Simulation summary

When Sn$_{2}$AgMgSr in F222 is calculated with MS-PBEl, the calculated band gap E$_{g}$ is 0.00 eV.
When Nb$_{3}$Ti$_{3}$C$_{4}$Si$_{2}$ in P3m1 is calculated with DFT-HSE06, the calculated band gap E$_{g}$ is 0.00 eV.
When L21 GaCo$_{2}$Fe (biaxially strained by +1.6% in the (001) plane) is calculated with rSCAN, the calculated band gap E$_{g}$ is 0.00 eV. As measured, unstrained GaCo2Fe (Fm-3m) has a band gap of 0 eV (metallic, no gap).
We ran HSE12s on ZrHfLa$_{2}$Ge$_{2}$ in C2/m and found that its calculated band gap E$_{g}$ is 0.00 eV.
When Li$_{2}$CsSeCl in I4mm is calculated with DFT-HSE06, the calculated band gap E$_{g}$ is 4.15 eV.
We ran DD-RSH-CAM on Y$_{4}$Te$_{3}$SeF$_{4}$ in Cm and found that its calculated band gap E$_{g}$ is 1.61 eV.
We ran r2SCAN+rVV10+SOC on Ga$_{3}$RhLa in I4mm (at the lattice parameters of LaRhSi$_{3}$) and found that its calculated band gap E$_{g}$ is 0.00 eV.
When GeSiC2 in P-4m2 (at 8 GPa) is calculated with MGGAC, the calculated band gap E$_{g}$ is 2.06 eV.
When CdMg$_{3}$S$_{4}$ in P-43m (ε_[001] = -0.75%, uniaxial) is calculated with HLE17, the calculated band gap E$_{g}$ is 3.74 eV.
We ran DFT-HSE06 on c-Zr3N4 in I-43d and found that its calculated band gap E$_{g}$ is 1.56 eV. Experiment gives it a band gap of 1.6 eV (cubic Th3P4 type, direct; spectroscopy combined with theory, soft X-ray spectroscopy).
We ran revM11 on ZrMgN$_{2}$ in I4$_{1}$/amd (biaxially strained by -2% in the (001) plane) and found that its calculated band gap E$_{g}$ is 6.80 eV.
We ran DFT-HSE06 on InAl3Sb2As2 in Cm (+1.6% biaxial strain in the (010) plane, other dimensions held) and found that its calculated band gap E$_{g}$ is 0.45 eV.
We ran TPSS on Al$_{2}$Ga$_{3}$N$_{4}$As in R3m and found that its calculated band gap E$_{g}$ is 0.00 eV.
When MoCaN$_{2}$ in P6$_{3}$/mmc is calculated with DFT-HSE06, the calculated band gap E$_{g}$ is 0.56 eV.
We ran DFT-HSE06 on Cd$_{3}$ZnSSe$_{2}$Te in Cm (ε_[010] = +1%, uniaxial) and found that its calculated band gap E$_{g}$ is 1.40 eV.
We ran HSE06+D3 on Sc$_{2}$H$_{2}$ClBr$_{3}$ in P3m1 and found that its calculated band gap E$_{g}$ is 3.78 eV.